Task: estimate the PET-MAD-S 1.6 (machine-learned potential) result for Pb5SnC4Ge2 (P3m1) (remark: without LO-TO splitting).
Answer: ω_max(Γ) 591 cm⁻¹

Q: What does PBEsol+D3 give for S (P3221) (remark: without LO-TO splitting)?
A: The ω_max(Γ) is 447 cm⁻¹.
When S (orthorhombic (rhombic), Fddd) is measured, the highest zone-centre phonon is 477 cm⁻¹ (100 K, Raman-active Ag internal mode, Raman scattering).

Q: What does PBE+D3(BJ) give for CuSe (P4/nmm) ([100] axis strained uniaxially by -1.5%) (remark: without LO-TO splitting)?
A: The ω_max(Γ) is 241 cm⁻¹.
When unstrained CuSe (hexagonal CuSe, P63/mmc) is measured, the highest zone-centre phonon is 262 cm⁻¹ (powder, micro-Raman spectroscopy).

Q: What does PET-OMat-S (machine-learned potential) give for IrMo2ZrSi4 (Pm) (remark: without LO-TO splitting)?
A: The ω_max(Γ) is 449 cm⁻¹.

Q: What does PBEsol give for InB2AlP4 (Amm2) (under uniaxial strain of +2% in the [001] direction, other dimensions fixed) (remark: without LO-TO splitting)?
A: The ω_max(Γ) is 646 cm⁻¹.

Q: What does PET-MAD-S 1.6 (machine-learned potential) give for Pd2YSi2 (I4/mmm) (remark: without LO-TO splitting)?
A: The ω_max(Γ) is 449 cm⁻¹.

Task: estimate the PET-OMat-S (machine-learned potential) result for AlCoRuTa (P4mm) (remark: without LO-TO splitting).
Answer: ω_max(Γ) 358 cm⁻¹

Task: estimate the PET-OMat-S (machine-learned potential) result for KMnP2S7 (C2) (remark: without LO-TO splitting).
Answer: ω_max(Γ) 568 cm⁻¹

Task: estimate the PBEsol result for B2Al2N3P (Pm) (remark: without LO-TO splitting).
Answer: ω_max(Γ) 926 cm⁻¹

Task: estimate the GFN1-xTB (tight binding) result for a 2D slab of ZrSSe (+3% in-plane biaxial strain) (remark: without LO-TO splitting).
Answer: ω_max(Γ) 251 cm⁻¹

Task: estimate the MACE-MPA-0 (machine-learned potential) result for Pb2HfRuO6 (P4/mmm) (remark: without LO-TO splitting).
Answer: ω_max(Γ) 699 cm⁻¹

Q: What does MACE-MPA-0 (machine-learned potential) give for LuYLa2O6 (Pm) (remark: without LO-TO splitting)?
A: The ω_max(Γ) is 524 cm⁻¹.

Task: estimate the PBEsol result for HfSiO4 (Cmmm) (remark: without LO-TO splitting).
Answer: ω_max(Γ) 853 cm⁻¹
As measured, HfSiO4 (I41/amd) has a highest zone-centre phonon of 1022 cm⁻¹ (powder, Raman spectroscopy).

Task: estimate the PET-OMat-S+D3(BJ) (machine-learned potential) result for MoSnS4 (P-6m2) (remark: without LO-TO splitting).
Answer: ω_max(Γ) 412 cm⁻¹

Q: What does PET-OMAD-S (machine-learned potential) give for ReTeMo2O12 (I4mm) (remark: without LO-TO splitting)?
A: The ω_max(Γ) is 977 cm⁻¹.

Task: estimate the r2SCAN result for TiSi (Cmmm) (+2.25% biaxial strain in the (001) plane) (remark: without LO-TO splitting).
Answer: ω_max(Γ) 360 cm⁻¹

Task: estimate the LDA result for 1T-NiTe2 (P-3m1) ([0001] axis strained uniaxially by -2%) (remark: without LO-TO splitting).
Answer: ω_max(Γ) 227 cm⁻¹

Task: estimate the PBEsol+U result for TiSiO4 (F-43m) (remark: without LO-TO splitting).
Answer: ω_max(Γ) 1068 cm⁻¹

Q: What does MACE-MPA-0 (machine-learned potential) give for Cu5In3O4 (Cm) (remark: without LO-TO splitting)?
A: The ω_max(Γ) is 626 cm⁻¹.

Q: What does r2SCAN give for CuPt-ordered InGaAs2 (R3m) (+1% biaxial strain in the (0001) plane) (remark: without LO-TO splitting)?
A: The ω_max(Γ) is 246 cm⁻¹.

Q: What does PET-OMAD-S (machine-learned potential) give for Nb2Ta2CN3 (I4/mmm) (remark: without LO-TO splitting)?
A: The ω_max(Γ) is 710 cm⁻¹.

Task: estimate the PBEsol result for a 2D slab of MoTe2 (remark: without LO-TO splitting).
Answer: ω_max(Γ) 296 cm⁻¹

Q: What does PBE give for Eu3STe2 (P-3m1) (remark: without LO-TO splitting)?
A: The ω_max(Γ) is 189 cm⁻¹.

Task: estimate the PBE+D3 result for ZnSiN2 (P3m1) (remark: without LO-TO splitting).
Answer: ω_max(Γ) 1000 cm⁻¹